Computed values

With PET-MAD-S 1.6 (machine-learned potential), we obtain for PbSSeZn (space group P3m1, no. 156) a wavenumber of the lowest-lying optical phonon at the Brillouin zone centre (negative if imaginary) of -33.92 cm-1.
With PBEsol, we obtain for As3CsHg4 (space group P4/mmm, no. 123) an atomic volume of 26 Å³ per atom.
Calculations on FeGeSn (space group Ima2, no. 46) (without spin polarization) with LDA (VWN) yield a calculated band gap of 0.0 eV.
Calculations on NbSSe (space group P-6m2, no. 187) (-0.75% biaxial strain parallel to (0001)) with PBE+D3(BJ) (remark: doubtful) yield an average DOS within approximately ±0.4 eV of the Fermi level of 0.689 states/eV per atom.
In experiments on unstrained CdS (F-43m), the volume is 24.81 Å³/atom (diffraction). With Stillinger-Weber (force field), we obtain for zinc-blende CdS (space group F-43m) (-0.75% uniaxial strain along [111]) an atomic volume of 25 Å³ per atom.
Calculations on ordered Ba0.5Sr0.5RuO3 (space group Amm2, no. 38) (-1.2% biaxial strain parallel to (001)) with MACE-MPA-0 (machine-learned potential) yield an atomic volume of 13 Å³ per atom.
With LAK, we obtain for a sheet of GeSb2Te4 an electron affinity χ of 4.2 eV.
Measurements on CuInS2 (I-42d) find a band gap of 1.5 eV (optical absorption and thermoreflectance). Calculations on copper indium sulfide (space group C2/m, no. 12) with PBE yield a calculated band gap of 0.0 eV.
Calculations on tetragonal tantalum (space group P42/mnm, no. 136) (-0.5% biaxial strain parallel to (001)) with PBE yield an average DOS within approximately ±0.4 eV of the Fermi level of 0.885 states/eV per atom, an E_strain of 0.887 meV per atom and a mean biaxial stress (tension positive) of -1.435 GPa.
Calculations on C3GePb4 (space group P3m1, no. 156) with rev-vdW-DF2 yield an enthalpy of formation of 1.3 eV atom⁻¹.
Calculations on ScAgC2 (space group P4/nmm) (at 6 GPa) with PBE yield an average DOS within approximately ±0.2 eV of the Fermi level of 0.197 states/eV per atom.
Calculations on NaLi7O4 (space group P-43m) with PBE+D2 yield an atomic volume of 8 Å³ per atom.